First-principles data

1. Mo4S3Se3Te2 (space group P3m1): r2SCAN (remark: doubtful: it includes the strain energy of another functional's geometry) formation enthalpy -0.48 eV/atom
2. Ba2ZnO3 (space group Cmc21): PET-OMat-S (machine-learned potential) K_0 59 GPa
3. hafnium titanate (space group P2/c, #13), on the lattice of HfZrO4: HSE06+BSE E_B of the lowest-lying direct exciton 0.575 eV, lowest bright exciton energy 3.646 eV, refractive index n at 589 nm with electron-hole interaction 2.358; vs measured: HfTiO4 (orthorhombic, Pbcn): refractive index = 2.2 (film, at 550 nm, annealed, XPS Hf:Ti 0.38:0.62)
4. SnSi7 (space group R3m, #160): PET-MAD-S 1.6 (machine-learned potential) isotropic average of the lattice thermal conductivity tensor at 300 K 46.55 W/m-K, κ_ph(300 K) perpendicular to the c axis 61.52 W/m-K, phonon thermal conductivity along the c-axis at 300 K 16.61 W/m-K, orientation-averaged phonon thermal conductivity at 300 K for isotopically pure material 50.89 W/m-K
5. Ge4S2Se5Te (space group P3m1, #156): rVV10 formation enthalpy -0.10 eV/atom
6. AlSc2N3 (space group P-3m1, #164), -1% biaxial strain in the (0001) plane: PBEsol on HSE06 bands with spin–orbit coupling mean mobility of electrons over crystal directions at 300 K 706.6 cm²/Vs, 300 K electron mobility averaged within the strain plane 721.4 cm²/Vs, electron drift mobility at 300 K, perpendicular to the strain plane 677.0 cm²/Vs, directionally averaged hole mobility at 300 K 442.3 cm²/Vs, average hole drift mobility in the plane of strain at 300 K 290.9 cm²/Vs, component of the hole mobility tensor normal to the strained plane at 300 K 745.0 cm²/Vs
7. La4GePTe2 (space group P2/m, #10): PBEsol density of states within about 0.4 eV of the Fermi energy 0.344 states/eV per atom
8. stannic sulfide (space group Fd-3m, #227), +3.6% shear strain between [001] and [110]: HSE06 calculated band gap 1.97 eV; vs measured: unstrained SnS2 (2H polytype, hexagonal layered, P-3m1): band gap = 2.25 eV (single crystal, 300 K, FTIR optical absorption)
9. PNO (space group Cc): HSE12s calculated band gap 6.96 eV
10. Li2ZnSiS4 (space group Pmn21): r2SCAN ρ_calc 2.534 g/cc, ⟨d_NN⟩ 2.217 Å, cell length a 7.330 Å, b-axis length 6.804 Å, unit-cell parameter c 6.190 Å, mean distance d_avg of the 4 nearest atoms from the Li site 2.415 Å
11. Ga2SeI4 (space group I4/mmm, #139): PBEsol softest optical mode frequency at q = 0 (negative if unstable) 23.35 cm⁻¹
12. chalcopyrite zinc tin diphosphide, +1.6% uniaxial strain along [001], other dimensions held: HSE06 calculated lowest direct bandgap 1.554 eV, strain energy 2.064 meV per atom, uniaxial stress σ (positive in tension) 1.795 GPa; vs measured: ZnSnP2 (chalcopyrite, I-42d): band gap = 1.45 eV (300 K, direct, undoped)
13. In5N2PSb2 (space group Imm2, #44): WC density of states within about 0.4 eV of the Fermi energy 0.168 states/eV per atom
14. NiCo2Ta (space group P4/mmm, #123): r2SCAN+SOC density of states within about 0.2 eV of the Fermi energy 0.300 states/eV per atom, highest spin moment of any atom 0.605 μB, largest single-atom μ_orb (magnitude) 0.021 μB
15. GaIn6P4As3 (space group R3m, #160): r2SCAN cell length a 4.194 Å, unit-cell parameter c 71.99 Å, ρ_calc 5.031 g/cc, ⟨d_NN⟩ 2.544 Å
16. Cu4ZnNb (space group F-43m, #216): r2SCAN ρ_calc 8.778 g/cc, ⟨d_NN⟩ 2.536 Å, cell length a 6.783 Å, mean distance d_avg of the 16 nearest atoms from the Zn site 2.843 Å
17. KCl2F (space group P4/mmm, #123): PET-MAD-S 1.6+D3(BJ) (machine-learned potential) stiffness matrix element C11 40.25 GPa, stiffness matrix element C12 14.02 GPa, stiffness matrix element C13 6.14 GPa, stiffness matrix element C33 103.7 GPa, stiffness matrix element C44 -0.89 GPa
18. ZnBaCO3F2 (space group P63/m, #176): r2SCAN+D4 static relative permittivity 10.0
19. PbHg2MgTeS3 (space group P1): PET-MAD-S 1.6 (machine-learned potential) G_VRH 10.25 GPa, polycrystalline Young's modulus (Hill) 27.80 GPa, highest Γ-point phonon frequency of the simulation cell 354.0 cm⁻¹, VRH Poisson's ratio 0.356, polycrystalline longitudinal sound velocity 2.701 km/s, transverse sound velocity v_t of the polycrystalline aggregate 1.277 km/s
20. InTiGa2 (space group P4/mmm): MS2 average volume per atom 17.1 Å³/atom
21. AuPbAsO4 (space group P-1): r2SCAN electron effective mass m* 0.67 m0
22. KTlGe2Br6 (space group R3): DD-r2SCANH calculated lowest direct bandgap 4.731 eV
23. Cu8Ru (space group I4/mmm, #139): r2SCAN (remark: without LO-TO splitting) highest phonon wavenumber at q = 0 (without LO–TO splitting) 235 cm⁻¹
24. Ti4C2SiSn (space group P-6m2, #187): PBEsol softest optical mode frequency at q = 0 (negative if unstable) 87.53 cm⁻¹, phonon contribution to the basal-plane electrical resistivity at 300 K 14.95 uOhm cm, e-ph resistivity at 300 K (I ∥ c) 31.98 uOhm cm, λ_e-ph 0.304, electronic mean free path ℓ at 300 K 9.084 nm
25. yttrium monoaluminate (space group P21/m, #11): LDA electron effective mass m* 0.47 m0
26. Al2Ga2N3P (space group P3m1, #156), +1.6% biaxial strain in the (0001) plane: vdW-DF2 density of states within about 0.2 eV of the Fermi energy 0.050 states/eV per atom, strain energy 5.791 meV per atom, avg. in-plane stress (+ = tension) 4.158 GPa
27. CdCu3 (space group Pm-3m, #221): N12-SX calculated band gap 0.00 eV
28. CaLa2Mg (space group P4mm), on the lattice of CaLa2Zn: r2SCAN (ρλ)_ab 14.26 10⁻¹⁶ Ω m², ρ_0λ along c 17.76 10⁻¹⁶ Ω m²
29. CdZn3S4 (space group Amm2), on the lattice of MgZn3S4: r2SCAN ⟨d_NN⟩ 2.335 Å, mean distance d_avg of the 4 nearest atoms from the Cd site 2.469 Å
30. RaLi2GeSe4 (space group I-42m, #121), +1.6% biaxial strain in the (001) plane, other dimensions held: r2SCAN (remark: without LO-TO splitting) highest phonon wavenumber at q = 0 (without LO–TO splitting) 278 cm⁻¹
31. Al4P3As (space group R3m, #160), -1.5% biaxial strain in the (0001) plane, other dimensions held: PBEsol strain energy 6.378 meV per atom, avg. in-plane stress (+ = tension) -3.260 GPa
32. Ga3AgBa (space group I-4m2, #119): PBEsol softest optical mode frequency at q = 0 (negative if unstable) 50.89 cm⁻¹